Simulation summary

crystal & space group & system & experimental value & theory & remark & result \\
\hline
In₂PtBa & Cmcm & - & - & r2SCAN & - & formation energy -0.8 eV/atom \\
Cd₂CaSb₂ & P3̄m1 & - & - & HSE06 & - & computed band gap 0.8 eV \\
In₄Rh₂Zr₅ & Pbam & - & - & r2SCAN & - & net magnetic moment 0.0 μB/atom \\
1T-titanium diselenide & P3̄m1 & - & band gap = 0.08 eV (1T, normal state (1x1x1), 300 K, ARPES) & vdW-DF3-opt2 & - & computed band gap 0.0 eV \\
ZrCa₂O₄ & Pbam & - & - & r2SCAN, harmonic & - & lowest optical phonon at Γ (negative if imaginary) by r2SCAN 102 cm⁻¹; highest phonon at Γ without the LO shift by r2SCAN 652 cm⁻¹; lowest phonon among the waves that double the cell (negative if imaginary) by r2SCAN 69 cm⁻¹; most imaginary phonon (negative, or 0 if there is none) by r2SCAN 0 cm⁻¹; top of the phonon spectrum by r2SCAN 658 cm⁻¹; mean phonon frequency by r2SCAN 329 cm⁻¹ \\
Ru₂W & I4₁/amd & - & - & r2SCAN+rVV10 & - & density 15.03 g/cm³; energy above competing phases 57 meV/atom; cohesive energy 7.25 eV/atom; states at Fermi level 0.71 per eV per atom \\
BiNi₂Te & P6̄m2 & - & - & r2SCAN+rVV10 & - & bulk modulus 111 GPa \\
NdGaSb2 & I-42d & - & - & r2SCAN & 4f levels left out & computed band gap 0.0 eV \\
InAlP2 & P-4m2 & - & - & time-dependent r2SCAN & - & main peak of electron energy loss by TDDFT 15.3 eV \\
Zn2Ge2AsP3 & C2 & - & - & r2SCAN+rVV10 & - & lattice thermal conductivity along a at 300 K by the Boltzmann equation in r2SCAN 28.35 W/(m K); lattice thermal conductivity along b at 300 K by the Boltzmann equation in r2SCAN 26.65 W/(m K); lattice thermal conductivity along c at 300 K by the Boltzmann equation in r2SCAN 30.69 W/(m K); free path beyond which half of the heat is carried at 300 K by the Boltzmann equation in r2SCAN 374.6 nm; mean lattice thermal conductivity with one isotope of each element at 300 K by the Boltzmann equation in r2SCAN 30.52 W/(m K); share of the heat-carrying phonons' scattering that is by four-phonon collisions at 300 K by the Boltzmann equation in r2SCAN 7.6 % \\
AlTl₂F₅ & P4/mmm & - & - & r2SCAN & - & electronic permittivity by r2SCAN 2.68 \\
RhBiTe & P2₁3 & - & RhBiTe (pyrite type): density = 10.61 g/cm³ (298 K, X-ray density) & r2SCAN+rVV10 & - & density 10.45 g/cm³; energy above competing phases -80 meV/atom; cohesive energy 4.06 eV/atom \\
GeSiO₄ & P3₁21 & temperature: 600, bands: hse06, carriers: electrons, doping: 19 & - & AMSET without the carriers' screening of phonons (r2SCAN's bands fitted to HSE06's, with spin-orbit coupling) & - & mobility of electrons at 600 K by AMSET 17 cm²/(V s); mobility of electrons at 600 K by AMSET along the second-best axis 17 cm²/(V s); share of polar phonons in the pure crystal's scattering of electrons at 600 K 96 %; rate at which polar phonons scatter electrons in the pure crystal at 600 K 200.9 per ps; mobility with 10¹⁹ electrons per cm³ at 600 K by AMSET 12 cm²/(V s); conductivity with 10¹⁹ electrons per cm³ at 600 K by AMSET 19 S/cm \\
magnesium indium sulfide & Imma & - & - & r2SCAN+rVV10 & - & formation energy -1.1 eV/atom \\
G-phase Ni₁₆Sc₆Ge₇(110) surface & - & - & - & r2SCAN & - & surface energy 1.8 J/m2 \\
chalcopyrite-type BeSiP₂(102) surface & - & - & - & r2SCAN+rVV10 & - & surface energy 1.4 J/m2 \\